{"compound": "Gd₃ScO", "space_group": "Pm3̄m, #221", "system": "at 4.5 GPa", "method": "HSE06 hybrid DFT", "remark": "not the ground state", "density of states N(E) averaged over approximately E_F ± 0.2 eV [states/eV per atom]": 0.586, "DOS spin polarization near E_F [%]": 10.29, "maximum atom-resolved spin moment [μ_B]": 7.240}
{"compound": "Co2C", "space_group": "Pnnm", "system": "-1.2% uniaxial strain along [100]", "method": "HSE06 hybrid DFT", "density of states N(E) averaged over approximately E_F ± 0.2 eV [states/eV per atom]": 0.461, "E_strained − E_unstrained [meV/atom]": 1.099, "stress along the uniaxial loading direction (positive for tension) [GPa]": -3.152}
{"compound": "Ba₂CuIn", "space_group": "Fm3̄m, #225", "method": "r2SCAN+D4", "density of states N(E) averaged over approximately E_F ± 0.2 eV [states/eV per atom]": 0.889, "average electron speed at the Fermi level [10⁵ m/s]": 3.848}
{"compound": "Ga₄Bi₃As", "space_group": "R3m, #160", "method": "r2SCAN+D3(BJ)-ATM", "density of states N(E) averaged over approximately E_F ± 0.2 eV [states/eV per atom]": 0.076}
{"compound": "YRh₄P₃", "space_group": "P4/mmm, #123", "method": "DFT-LDA", "density of states N(E) averaged over approximately E_F ± 0.2 eV [states/eV per atom]": 0.426}
{"compound": "In₃Ga₂Sb₅", "space_group": "R3m, #160", "method": "DFT (PBEsol)", "density of states N(E) averaged over approximately E_F ± 0.2 eV [states/eV per atom]": 0.045, "Hill shear modulus [GPa]": 23.11, "isotropic Young's modulus in the Voigt–Reuss–Hill (VRH) scheme [GPa]": 59.28, "c11 [GPa]": 78.81, "c12 [GPa]": 29.94, "c13 [GPa]": 25.89}
{"compound": "RuAl₃", "space_group": "P4/nmm, #129", "method": "r2SCAN-L", "density of states N(E) averaged over approximately E_F ± 0.2 eV [states/eV per atom]": 0.515}
{"compound": "SrCu₃Zn₂", "space_group": "P6/mmm, #191", "method": "DFT (PBEsol)", "density of states N(E) averaged over approximately E_F ± 0.2 eV [states/eV per atom]": 0.347, "Hill shear modulus [GPa]": 35.02, "isotropic Young's modulus in the Voigt–Reuss–Hill (VRH) scheme [GPa]": 92.33, "c11 [GPa]": 117.4, "c12 [GPa]": 51.61, "c13 [GPa]": 73.03}
{"compound": "YTiSe", "space_group": "P4/nmm, #129", "method": "DFT (PBEsol)", "density of states N(E) averaged over approximately E_F ± 0.2 eV [states/eV per atom]": 0.808, "DOS spin polarization near E_F [%]": -54.45, "Hill shear modulus [GPa]": 44.09, "isotropic Young's modulus in the Voigt–Reuss–Hill (VRH) scheme [GPa]": 112.5, "c11 [GPa]": 130.0, "c12 [GPa]": 97.43}
{"compound": "HfSnS2Se2", "space_group": "Cm", "method": "r2SCAN+D3(BJ)", "density of states N(E) averaged over approximately E_F ± 0.2 eV [states/eV per atom]": 0.081}
{"compound": "Ti₃PtCo₂", "space_group": "P4/mmm, #123", "method": "PBEsol+SOC", "density of states N(E) averaged over approximately E_F ± 0.2 eV [states/eV per atom]": 1.143, "maximum atom-resolved spin moment [μ_B]": 0.423, "highest atom-resolved orbital moment m_L in absolute value [μ_B]": 0.018}
{"compound": "L12 TiIr₃", "system": "at 5 GPa", "method": "r2SCAN+rVV10", "density of states N(E) averaged over approximately E_F ± 0.2 eV [states/eV per atom]": 0.629, "average electron speed at the Fermi level [10⁵ m/s]": 5.001}
{"compound": "LiS", "space_group": "P6̄m2, #187", "method": "DFT (PBEsol)", "density of states N(E) averaged over approximately E_F ± 0.2 eV [states/eV per atom]": 0.124}
{"compound": "Li2MgGa", "space_group": "Fm-3m", "method": "LAK", "density of states N(E) averaged over approximately E_F ± 0.2 eV [states/eV per atom]": 0.275, "average electron speed at the Fermi level [10⁵ m/s]": 10.40}
{"compound": "In4NAs3", "space_group": "P3m1", "method": "vdW-DF", "density of states N(E) averaged over approximately E_F ± 0.2 eV [states/eV per atom]": 0.117}
{"compound": "VIr", "space_group": "Pm3̄m, #221", "method": "WC", "density of states N(E) averaged over approximately E_F ± 0.2 eV [states/eV per atom]": 1.567, "average electron speed at the Fermi level [10⁵ m/s]": 3.051, "DOS spin polarization near E_F [%]": 32.23, "maximum atom-resolved spin moment [μ_B]": 1.050}
{"compound": "Ru2Ti2CN", "space_group": "Pm", "method": "WC", "density of states N(E) averaged over approximately E_F ± 0.2 eV [states/eV per atom]": 0.679}
{"compound": "TaTiCN", "space_group": "P6̄m2, #187", "method": "HSE06 hybrid DFT", "density of states N(E) averaged over approximately E_F ± 0.2 eV [states/eV per atom]": 0.230, "DOS spin polarization near E_F [%]": -42.36, "maximum atom-resolved spin moment [μ_B]": 0.601}
{"compound": "AgAl₇", "space_group": "Cmmm, #65", "system": "on the lattice of CuAl7", "method": "HSE06 hybrid DFT", "density of states N(E) averaged over approximately E_F ± 0.2 eV [states/eV per atom]": 0.279}
{"compound": "CuNi₂Co₃", "space_group": "P4/mmm, #123", "method": "r2SCAN+rVV10", "density of states N(E) averaged over approximately E_F ± 0.2 eV [states/eV per atom]": 0.573, "DOS spin polarization near E_F [%]": -56.52, "maximum atom-resolved spin moment [μ_B]": 1.988}
{"compound": "FeCu2Ga4", "space_group": "I4/mmm", "system": "-1% biaxial strain in the (100) plane", "method": "DFT (PBEsol)", "density of states N(E) averaged over approximately E_F ± 0.2 eV [states/eV per atom]": 0.470, "E_strained − E_unstrained [meV/atom]": 2.266, "mean in-plane stress σ_∥ (positive = tensile) [GPa]": -2.651}
{"compound": "Y2RuNiZn", "space_group": "Imm2", "system": "-1% biaxial strain in the (001) plane", "method": "r2SCAN+rVV10", "density of states N(E) averaged over approximately E_F ± 0.2 eV [states/eV per atom]": 0.593, "E_strained − E_unstrained [meV/atom]": 1.691, "mean in-plane stress σ_∥ (positive = tensile) [GPa]": -1.597}
{"compound": "Ru₂Al₃", "space_group": "I4/mmm, #139", "method": "HSE06 hybrid DFT", "density of states N(E) averaged over approximately E_F ± 0.2 eV [states/eV per atom]": 0.176}
{"compound": "YSi", "space_group": "Cmcm, #63", "system": "on the lattice of LuSi", "method": "HISS", "density of states N(E) averaged over approximately E_F ± 0.2 eV [states/eV per atom]": 0.375, "average electron speed at the Fermi level [10⁵ m/s]": 5.767}
{"compound": "ZrTi₂SSe₅", "space_group": "P3m1, #156", "method": "r2SCAN+rVV10", "density of states N(E) averaged over approximately E_F ± 0.2 eV [states/eV per atom]": 0.143}
{"compound": "LaRh2Si2N", "space_group": "I4/mmm", "method": "DFT-LDA", "density of states N(E) averaged over approximately E_F ± 0.2 eV [states/eV per atom]": 0.379}
{"compound": "TiAl", "space_group": "P21/m", "method": "MS-B86bl", "density of states N(E) averaged over approximately E_F ± 0.2 eV [states/eV per atom]": 0.957}
{"compound": "V2AlC MAX phase", "space_group": "P63/mmc", "system": "-0.5% biaxial strain in the (10-10) plane", "method": "optPBE-vdW", "density of states N(E) averaged over approximately E_F ± 0.2 eV [states/eV per atom]": 0.588, "E_strained − E_unstrained [meV/atom]": 0.734, "mean in-plane stress σ_∥ (positive = tensile) [GPa]": -1.872}
{"compound": "WNi2Ag", "space_group": "P4/mmm", "method": "DFT-LDA", "density of states N(E) averaged over approximately E_F ± 0.2 eV [states/eV per atom]": 0.552, "average electron speed at the Fermi level [10⁵ m/s]": 4.559}
{"compound": "Mg₂PtSn", "space_group": "P4/mmm, #123", "method": "r2SCAN+SOC", "density of states N(E) averaged over approximately E_F ± 0.2 eV [states/eV per atom]": 0.343}
{"compound": "Ge₂Si₂C", "space_group": "R3m, #160", "system": "+1.2% biaxial strain in the (0001) plane", "method": "HSE06 hybrid DFT", "density of states N(E) averaged over approximately E_F ± 0.2 eV [states/eV per atom]": 0.080, "E_strained − E_unstrained [meV/atom]": 3.117, "mean in-plane stress σ_∥ (positive = tensile) [GPa]": 2.345}
{"compound": "C54-TiSi₂", "system": "-0.8% biaxial strain in the (100) plane", "method": "DFT (PBEsol)", "density of states N(E) averaged over approximately E_F ± 0.2 eV [states/eV per atom]": 0.358, "directionally averaged bare plasma frequency [eV]": 5.158, "ρ_0λ averaged over transport directions [10⁻¹⁶ Ω m²]": 12.21, "E_strained − E_unstrained [meV/atom]": 2.178, "mean in-plane stress σ_∥ (positive = tensile) [GPa]": -3.247, "observed": "unstrained TiSi2 (Fddd): plasma energy 4.2 eV (Drude fit to optical constants)"}